HgZnSeTe [#156] was studied in mBJ, where its hole conductivity effective mass (directional harmonic mean) equals 0.217 m_e.
NaLaTi2O6 [I-42m] (-0.75% uniaxial strain along [001]) was studied in SevenNet-0 (machine-learned potential), where its E_strain equals 0.521 meV/atom and its tension-positive uniaxial stress equals -1.909 GPa.
Within GLLB-SC, cubic CdS [#216] (+1.5% biaxial strain in the (110) plane, other dimensions held) is found to have an average electron effective mass of 0.17 m_e. As measured, unstrained CdS (P63mc) has an electron mass of 0.2 m_e (at Γ).
Mn2CoNi [P2/m] (-2.4% biaxial strain in the (001) plane) was studied in DFT-PBEsol, where its lattice constant a equals 4.085 Å, its cell length b equals 2.364 Å, its lattice parameter c equals 4.282 Å, its crystallographic density Dx equals 9.635 g/cc, its average nearest-neighbor distance equals 2.360 Å and its smallest first-neighbour distance of cobalt equals 2.360 Å.
L11 NiCu was studied in DFT (LDA), where its near-Fermi-level density of states (DOS, window half-width ≈ 0.2 eV) equals 0.803 states/eV per atom and its mean Fermi velocity ⟨vF⟩ equals 3.681 10⁵ m/s.
Within DFT-r2SCAN, CdZnSe2 [#156] is found to have a computed direct band gap of 1.189 eV. Experimentally, CdZnSe2 (alloy, F-43m) has a band gap of 2.1 eV (experimental value quoted from Adachi's 2009 compilation).
SiPb [#194] was studied in optB86b-vdW, where its E_form equals 0.56 eV atom⁻¹.
Within PW91, Ta2W3 [Fmmm] (+2.4% biaxial strain in the (010) plane) is found to have a computed bandgap of 0.00 eV.
CoNi2TeO6 [#146] was studied in AM05+U, where its computed bandgap equals 1.26 eV.
TaSi5Ge6 [Pmm2] was studied in GFN1-xTB (tight binding), where its volume equals 23.0 Å³ per atom.
MnP2FeO6 [#146] (-1.5% biaxial strain in the (0001) plane) was studied in DFT-PBE, where its lattice strain Δd/d0 of the (0001) planes equals 0.344 %.
Fe5CoB6 [#38] was studied in PET-OMat-S (machine-learned potential), where its bulk modulus B equals 256 GPa.